formula & space group & system & functional & remark & volume [Å³/atom] & expt. \\
\hline
Ru & Im-3m & - & GFN1-xTB (tight binding) & - & 15.2 & Ru (P63/mmc): volume 13.57 Å³/atom (diffraction) \\
Ba6ZrSnO2 & P4/mmm & +3% uniaxial strain along [001] & LDA & - & 31.3 & - \\
HfSiO4 & Imm2 & at 7.5 GPa & r2SCAN & - & 17.4 & HfSiO4 (I41/amd) at ambient pressure: volume 10.73 Å³/atom (diffraction) \\
Li2AgSn & F-43m & at 20 GPa & TPSS & - & 13.9 & Li2AgSn (F-43m) at ambient pressure: volume 17.58 Å³/atom (diffraction) \\
RhCuAl6 & P-6m2, no. 187 & external pressure of 2.5 GPa & WC & - & 15.0 & - \\
InAlPSb & Pmm2, no. 25 & - & PET-OMat-S (machine-learned potential) & - & 28.0 & - \\
Li3As & P6/mmm, no. 191 & - & PET-OMAD-S+D3(BJ) (machine-learned potential) & - & 20.0 & Li3As (P63/mmc): volume 16.27 Å³/atom (diffraction) \\
Ta2CN & P4/mmm, no. 123 & - & PBEsol & - & 10.7 & - \\
zinc-blende SiGe & F-43m & - & SCAN & - & 21.3 & - \\
ScLuO3 & R3, no. 146 & - & PBE & - & 12.9 & - \\
low cristobalite (SiO2) & - & (001) biaxial strain, ε = +1.5% & rigid-ion Morse (force field) & - & 13.8 & unstrained SiO2 (P41212): volume 14.35 Å³/atom (diffraction) \\
ordered Sn0.75Ge0.25 & C2/m, no. 12 & [100] axis strained uniaxially by +1.5% & SevenNet-0 (machine-learned potential) & doubtful: it relaxed to a cell whose proportions differ from the given one's by over 8% & 27.0 & - \\